Computed values

## TiBrCl in #129
TPSS results
remark: doubtful
directionally averaged hole effective mass (harmonic mean): 2.926 m_e

## Hf2ZrSnO8 in #121
revPBE results
directionally averaged hole effective mass (harmonic mean): 1.532 m_e

## AuBr in P42/ncm, sheet, 3 layers
LDA results
remark: doubtful
directionally averaged hole effective mass (harmonic mean): 0.678 m_e

## BiSb3Se2Te4 in #8, 2D slab, 1 monolayer
r2SCAN+D3(BJ) results
remark: doubtful
directionally averaged hole effective mass (harmonic mean): 0.249 m_e

## AsSbS3 in #12
rVV10 results
directionally averaged hole effective mass (harmonic mean): 1.171 m_e
G_H: 10.35 GPa
VRH Young's modulus: 27.27 GPa
highest Gamma-point phonon wavenumber of the calculated cell: 323.0 cm-1
Poisson's ratio ν_H in the Hill approximation: 0.317

## GeBiSbSe4 in #160
LDA results
directionally averaged hole effective mass (harmonic mean): 0.346 m_e

## Ga2BP3 in #6
PW91 results
directionally averaged hole effective mass (harmonic mean): 0.239 m_e

## ordered W0.5Mo0.5Se1.75Te0.25 in #6
LDA results
directionally averaged hole effective mass (harmonic mean): 0.929 m_e

## ordered In0.5Ga0.5AlO3 in #8
mBJ results
directionally averaged hole effective mass (harmonic mean): 3.323 m_e

## ordered Mg0.25Zn0.75O in #6
r2SCAN results
directionally averaged hole effective mass (harmonic mean): 0.780 m_e

## orthorhombic GeS in Pnma
r2SCAN results
directionally averaged hole effective mass (harmonic mean): 0.495 m_e
expt.: hole mass 2.44 m_e (orthorhombic layered, along c, 77 K, ARPES)

## Na2PNbS6 in #146
PBEsol results
directionally averaged hole effective mass (harmonic mean): 1.591 m_e

## Ga6TeS2Se3 in #150
PBE+D3(BJ) results
directionally averaged hole effective mass (harmonic mean): 0.268 m_e
mixing energy relative to Ga2TeSe and Ga2SSe in the P-6m2 structure: -5.756 meV/atom

## BiSeI in Pnma
PBEsol results
remark: doubtful
directionally averaged hole effective mass (harmonic mean): 0.842 m_e

## In2GaP3 in #36
LDA results
directionally averaged hole effective mass (harmonic mean): 0.175 m_e
G_H: 39.48 GPa
VRH Young's modulus: 101.1 GPa
highest Gamma-point phonon wavenumber of the calculated cell: 368.5 cm-1
mixing energy relative to GaP and InP in the P63mc structure: 5.727 meV/atom
Poisson's ratio ν_H in the Hill approximation: 0.280

## ordered Cs0.5K0.5F in #123
r2SCAN results
remark: doubtful
directionally averaged hole effective mass (harmonic mean): 1.589 m_e